Calculated properties

GGA-PBEsol run on cristobalite-type GeO₂ [P4₁2₁2] finished: lowest zone-center optical phonon frequency (negative if imaginary) = 71.44 cm^-1, one-third of the trace of the high-frequency dielectric tensor = 2.959, polarization-averaged long-wavelength refractive index = 1.720, optical anisotropy Δn (n_e − n_o) = -0.008; vs measured: GeO2 (P42/mnm): electronic permittivity = 4.4 (along c); GeO2 (amorphous): refractive index = 1.571; GeO2 (hexagonal, P3121): size of the birefringence = 0.04
HSE06 run on Hf₃Mo₂C₂N₃ [R3m], external pressure of 5 GPa finished: mean atomic volume = 11 Å3/atom
GGA-PBEsol run on pyrochlore Bi₂Sn₂O₇ [Fd-3m], ε_[110] = -1%, uniaxial finished: median photon energy of the optical transitions = 5.943 eV, E(ε) − E(0) = 0.900 meV per atom, uniaxial stress (tension positive) = -1.972 GPa
GGA-PBEsol run on Cr₃Zn [Cmmm] finished: electronic density of states near the Fermi level (within about 0.2 eV) = 0.670 states/eV per atom, ⟨v_F⟩ = 3.574 10⁵ m/s, G_Hill = 85.78 GPa, aggregate Young's modulus Y (VRH) = 227.9 GPa, Hill-averaged Poisson ratio = 0.329, v_L (polycrystal) = 6.533 km s⁻¹
M05-2X run on V₂MoO₈ [Cmm2] finished: theoretical energy band gap = 5.3 eV
r²SCAN run on Ni₃B₂ [Immm] finished: E_f = -0.2 eV atom⁻¹
GGA-PBEsol run on Cr2Mn4Al3 [P-3m1] finished: electronic density of states near the Fermi level (within about 0.2 eV) = 0.610 states/eV per atom
r²SCAN run on YNiSe₃ [Pnma] finished: theoretical energy band gap = 0.0 eV
GGA-PBEsol run on Co₅Ga [Cmmm], nonmagnetic calculation finished: electronic density of states near the Fermi level (within about 0.4 eV) = 1.897 states/eV per atom, energy difference ΔE relative to the calculation started from ferromagnetic (FM) order = 85.73 meV per Co atom
PBEsol+DMFT run on YRh₂Al₂ [I4/mmm], constrained to the YCo₂Al₂ lattice finished: theoretical energy band gap = 0.0 eV
HSE06 run on Pb4Ge7C5 [Pm], at 5 GPa finished: theoretical energy band gap = 0.0 eV
SevenNet-0 (machine-learned potential) run on PbHg4Se2Te3 [C2/m] finished: E_f = -0.1 eV atom⁻¹